Crystal, Symmetry, System, Method, Result, experiment
MgZnO2, No. 31, +3% strain applied along the [010] axis, HSE06@PBE, calculated VBM–CBM gap 3.42 eV, "MgZnO2 (alloy, P63mc): band gap = 4.5 eV (film)"
Sc3GaAl4O12, No. 146, -, SevenNet-l3i5 (machine-learned potential), bulk modulus B 192 GPa, -